Crystal	Space group	Case	Method	Remark	Result	experimental value
potassium orthomolybdate	C2/m	-	strained cells' stresses (r²SCAN)	-	longitudinal elastic constant cl (input to AMSET) 47 GPa	-
Li2NiSiO4	Pmn21	-	HSE06, on the structure from r²SCAN+U	-	electronic contribution to the dielectric constant 2.94	-
Zn5Ni6Y3	Immm	(001) facet, ISPIN = 1	r²SCAN	-	work function Φ 3.42 eV	-
Zr2Sc6O	C2/m	(001) facet	r²SCAN	-	γ_surf 1.20 J m-2	-
Ni2CoCa4C5	C2/m	(100) facet	r²SCAN+rVV10	-	γ_surf 1.19 J m-2	-
Y2BaSi2O7F2	P-1	-	a photodiode's simulation (drift-diffusion, with HSE06's gap and AMSET on r²SCAN's bands)	for evenly absorbed light, since the calculation absorbs none	photodiode f_3dB 0.08 GHz; photodiode saturation current density 22.0 A/cm²	-
Ca3Ti5O12	Ia-3d	-	r²SCAN	the magnetic order is undecided	largest atom-resolved magnetic moment 0.63 Bohr magnetons; magnetic polarization J 0.09 T	-
La4C5Cl2	C2/m	(100) surface	r²SCAN	-	γ_surf 0.67 J m-2	-
K3BAs2	C2/c	-	rev-vdW-DF2	-	density 2.52 g/cm³; energy relative to the most stable decomposition products 8 meV per atom	density 2.464 g/cm³ (monoclinic, calculated from X-ray cell)
Ru2Tb5Te2	Cmce	-	r²SCAN	4f moments left out	net magnetic moment μ 0.00 μB per atom	-
InHg2AgTe4	I-42m	-	HSE06+D3	-	net magnetic moment μ 0.00 μB per atom	-
LaYO3	R3c	-	r²SCAN	without LO-TO splitting	ω_max(Γ) 598 cm-1	-
Mg2AsN3	Cmc21	-	r²SCAN+rVV10	-	shear modulus 77 GPa; Young's modulus 195 GPa	-
Sn2WO5	P21/c	-	at 0 K, the Pockels tensor	-	maximum clamped Pockels coefficient r^S 0.00 pm/V; maximum clamped electro-optic figure of merit n³r/ε (ε along the field) 0.00 pm/V; maximum n³r (clamped) 0.00 pm/V	-
ScBi3O6	R-3	-	r²SCAN	-	cell volume per atom 16.1 Å³/atom	-
LaCu7O12	Im-3	temperature: 300	Boltzmann equation in PET-OMat, on a structure that the potential relaxed and DFT didn't	-	mean frequency-normalised phonon linewidth at 300 K from MLIP-based Boltzmann transport 1.75 %; relative weight of the Wigner coherence term in κ_lat at 300 K (BTE with an ML interatomic potential) 7.88 %; four-phonon scattering fraction for heat-carrying phonons at 300 K (BTE, MLIP) 3.8 %; Λ50 at 300 K (phonon BTE, MLIP) 40.0 nm	-
RbYMnWO6	P21	-	r²SCAN+U	-	formation energy -2.67 eV/atom	-
Li3MgAu2	C2/m	-	r²SCAN, intrinsic part, bands filled at 300 K	-	r2SCAN spin Hall conductivity with spin polarization parallel to the spin current 133 ħ/e S/cm; spin Hall conductivity (r2SCAN) 46 ħ/e S/cm	-
6H-carborundum	P63mc	-	r²SCAN	-	electron band mass 0.50 m₀	electron mass 0.69 m_e (6H)
stannite CuZn2GaSe4	I-42m	temperature: 300	Boltzmann equation in the hybrid HSE06	-	average lattice thermal conductivity at 300 K from the Boltzmann transport equation (HSE06) 8.50 W/m-K; lowest directional lattice thermal conductivity at 300 K from the Boltzmann transport equation with HSE06 8.12 W/m-K; lattice thermal conductivity anisotropy ratio κ_max/κ_min at 300 K (BTE, HSE06) 1.14; mean frequency-normalised phonon linewidth at 300 K from HSE06 Boltzmann transport 1.43 %; off-diagonal share of the lattice thermal conductivity at 300 K in an HSE06 BTE calculation 1.93 %	-
Rh5Fe2Ge	P4/mmm	-	r²SCAN	-	cell volume per atom 13.5 Å³/atom	-
SnZr3O8	P2	(10-1) facet	r²SCAN	-	γ_surf 2.02 J m-2	-
Zr5Mg2O12	P-1	-	Boltzmann equation in r²SCAN	-	ratio of coherence conductivity κc to total lattice thermal conductivity κL at 300 K (BTE with the r2SCAN functional) 34.50 %; max-to-min anisotropy ratio of the phonon thermal conductivity at 300 K from r²SCAN BTE calculations 1.23; smallest principal value of the lattice thermal conductivity tensor at 300 K from the Boltzmann transport equation with r²SCAN 2.36 W/m-K; mean relative phonon linewidth at 300 K (BTE, r2SCAN) 3.93 %; r²SCAN-calculated mean κph at 300 K 2.63 W/m-K	-
Ba2CdTe3	Pnma	-	r²SCAN+rVV10	-	K0 33 GPa	-
Ca3Ag4Al7	C2/m	-	r²SCAN	-	plasma energy ħω_p (r2SCAN) 4.04 eV; ρ(300 K) for 8 nm × 8 nm wire from r2SCAN 30.1 μΩ cm; ρph(77 K) from Ziman's formula with r2SCAN 4.20 μΩ cm; r2SCAN Drude scattering time τ at 300 K 11.2 fs; relative temperature coefficient of the electron-phonon resistivity, d(ln ρ)/dT, at 300 K 0.366 % per K; ratio of the largest to the smallest principal resistivity calculated with r2SCAN 2.29	-
diarsenic triselenide	R-3m	-	r²SCAN+rVV10, harmonic	-	r2SCAN wavenumber of the lowest Γ-point optical phonon (negative when imaginary) 23 cm-1; highest zone-centre mode frequency from r²SCAN, neglecting LO–TO splitting 256 cm-1; ω_min at cell-doubling q-points (r2SCAN, negative if imaginary) -56 cm-1; wavenumber of the largest imaginary mode at the r²SCAN level (written as negative, 0 if absent) -56 cm-1; phonon cutoff frequency from r2SCAN 256 cm-1	-
Zr2Co2Pb	Cmmm	-	r²SCAN	-	theoretical bandgap energy 0.00 eV	-
CuMgVO4	Cmcm	(010) surface	r²SCAN	-	VBM depth below vacuum 5.86 eV	-
two-layer pseudowollastonite (CaSiO3)	C2/c	-	r²SCAN with the gap of HSE06, with independent particles	-	optical constant k of the film at 193 nm 0.00; film RI at 193 nm 1.82	-
silver indium tungsten oxide	P2/c	-	HSE	-	cell volume per atom 12.8 Å³/atom	volume 12.95 Å³/atom (diffraction)
stannic sulfide	I-42d	-	Kwant, on bands from HSE06 with spin-orbit coupling	or more	area-specific tunnel resistance at V = 0 5 log₁₀ of Ω cm²	-
caesium silver antimony bromide double perovskite	Fm-3m	-	r²SCAN+rVV10	-	net magnetic moment μ 0.00 μB per atom	-